Computed values

1. TcMo (#221): r²SCAN formation energy 0.07 eV/atom
2. MgIr2Al (Fm-3m): phonons alone in r²SCAN, at 300 K electronic mean free path ℓ at room temperature calculated with r²SCAN 50.0 nm
3. SnNa (#142), element: Na: a learned potential, harmonic, on a structure that the potential relaxed and DFT didn't lowest Γ-point optical phonon frequency from a machine-learned potential (negative if imaginary) 26 cm⁻¹, MLIP highest zone-center phonon frequency without the non-analytical correction 186 cm⁻¹, lowest cell-doubling zone-boundary phonon frequency (MLIP, imaginary modes shown as negative) 17 cm⁻¹, MLIP minimum phonon frequency ω_min (negative if imaginary, otherwise 0) 0 cm⁻¹, upper limit of the phonon spectrum predicted by an ML potential 186 cm⁻¹, MLIP-predicted mean phonon wavenumber 105 cm⁻¹
4. NaTaB2O6 (#148): HSE06 net magnetization 0.00 μB per atom
5. ordered Sc0.5Al0.5N (#166): r²SCAN computed band-gap energy 0.00 eV
6. RbSbS2 (P-1): HSE06 computed minimum direct band gap 2.73 eV
7. rhombohedral BaTiO3 (R3m): LDA (remark: without LO-TO splitting) highest phonon wavenumber at q = 0 (without LO–TO splitting) 511 cm⁻¹ [experimental value: highest zone-centre phonon 522 cm⁻¹ (single crystal, Raman scattering)]
8. TbZrS2 (R-3m): r²SCAN volume per atom 19.4 Å³/atom
9. magnesium boronitride (Mg3BN3) (#187): r²SCAN+rVV10 (remark: without LO-TO splitting) highest phonon wavenumber at q = 0 (without LO–TO splitting) 1781 cm⁻¹
10. ThBe13 (Fm-3c): time-dependent r²SCAN energy of the dominant peak in the electron energy-loss spectrum from time-dependent DFT 17.9 eV
11. Sr2CoNbO6 (Fm-3m): r²SCAN+U calculated density 5.99 g/cm³, energy relative to competing phases -22 meV/atom
12. Zr2CSe2 (#164): r²SCAN+rVV10 net magnetization 0.00 μB per atom